A15 Zr₃Sn was studied in r2SCAN meta-GGA, where its formation energy equals -0.40 eV/atom.

Within r2SCAN meta-GGA, the potassium gold selenide KAuSe (Cmcm, No. 63) is found to have a formation energy of -0.85 eV/atom.

intermetallic Y₃Pt₂Ga₉ (Immm, No. 71) was studied in r2SCAN meta-GGA, where its formation energy equals -0.76 eV/atom.

BeAu2SiTe4 (I-4) was studied in HSE06+D3, where its formation energy equals -0.10 eV/atom.

Within r2SCAN meta-GGA, the copper zinc indium sulfide CuZn₂InS₄ (I4̄, No. 82) is found to have a formation energy of -0.81 eV/atom.

the copper magnesium aluminum oxide CuMg₁₄AlO₁₆ (Pmmm, No. 47) was studied in HSE06 hybrid DFT, where its formation energy equals -2.67 eV/atom.

thallium bismuth selenide (R3̄m, No. 166) was studied in r2SCAN meta-GGA, where its formation energy equals -0.51 eV/atom.

When MgTe (P63mc) is measured, the formation enthalpy is -208 kJ/mol (wurtzite (B4), 298 K). Within r2SCAN meta-GGA, wurtzite magnesium telluride (P6₃mc, No. 186) is found to have a formation energy of -1.06 eV/atom.

Within r2SCAN meta-GGA, the magnesium cobalt tantalum oxide Mg₂CoTa₂O₈ (C2/c, No. 15) is found to have a formation energy of -2.79 eV/atom.

Within optB86b-vdW, intermetallic BaGa (R3̄m, No. 166) is found to have a formation energy of -0.41 eV/atom.

the nickel vanadium oxide NiVO₄ (Cmcm, No. 63) was studied in r2SCAN meta-GGA, where its formation energy equals -1.85 eV/atom.

the calcium yttrium selenide Ca₂YSe₃ (P3̄m1, No. 164) was studied in r2SCAN+rVV10, where its formation energy equals -2.23 eV/atom.

Within HSE06 hybrid DFT, the barium yttrium bismuth oxide Ba₂YBiO₆ (C2/m, No. 12) is found to have a formation energy of -2.47 eV/atom.

Within HSE06 hybrid DFT, the barium cadmium oxide BaCd₂O₃ (Immm, No. 71) is found to have a formation energy of -1.56 eV/atom.

Within r2SCAN+rVV10, the titanium gallium carbide Ti₄GaC₂ (Cmcm, No. 63) is found to have a formation energy of -0.82 eV/atom.

Within r2SCAN+rVV10, AgHg2AlTe4 (I-42m) is found to have a formation energy of -0.28 eV/atom.

Cs2SiSe2S (C2/m) was studied in r2SCAN+rVV10, where its formation energy equals -1.25 eV/atom.

Zn₈Te₇S (F4̄3m, No. 216) was studied in r2SCAN+rVV10, where its formation energy equals -0.56 eV/atom.

Ra4ZrTi3O12 (I4mm) was studied in HSE06 hybrid DFT, where its formation energy equals -3.15 eV/atom.

the calcium tungsten oxide CaW₂O₆ (Imma, No. 74) (NM calculation) was studied in HSE06 hybrid DFT, where its formation energy equals -2.30 eV/atom.

Within r2SCAN meta-GGA, ZnAlON (Pca21) is found to have a formation energy of -1.69 eV/atom.

Within HSEsol, Sr2NiUO6 (P21/c) is found to have a formation energy of -2.95 eV/atom.

Within HSE06 hybrid DFT, hexagonal InGaO₃ is found to have a formation energy of -1.79 eV/atom.

As measured, PbCrO4 (P21/c) has a formation enthalpy of -930.9 kJ/mol, or -1.608 eV/atom (298.15 K). orthorhombic lead chromate was studied in r2SCAN+rVV10, where its formation energy equals -1.78 eV/atom.

Within r2SCAN meta-GGA, the niobium cobalt silicide Nb₂Co₃Si (P6₃/mmc, No. 194) is found to have a formation energy of -0.35 eV/atom.

Within r2SCANh, thortveitite-type magnesium pyroarsenate is found to have a formation energy of -2.06 eV/atom.

Within r2SCAN meta-GGA, intermetallic Sc₃TaRu₄ (I4/mmm, No. 139) is found to have a formation energy of -0.66 eV/atom.

the strontium nickel hydride Sr₂Ni₁₀H (Cmmm, No. 65) was studied in r2SCAN meta-GGA, where its formation energy equals 0.00 eV/atom.

the sodium yttrium iridium oxide NaYIrO₄ (Amm2, No. 38) was studied in r2SCAN meta-GGA, where its formation energy equals -2.15 eV/atom.

Nb4W5 (I4/mmm) was studied in r2SCAN meta-GGA, where its formation energy equals -0.04 eV/atom.

As measured, Si3N4 (Fd-3m) has a formation enthalpy of -776 kJ/mol, or -1.149 eV/atom (powder, oxide melt drop solution calorimetry). Within r2SCAN meta-GGA, γ-Si3N4 (Fd-3m) is found to have a formation energy of -1.12 eV/atom.

CuGa₃P₂Se₂ (Fmm2, No. 42) was studied in r2SCAN+rVV10, where its formation energy equals -0.51 eV/atom.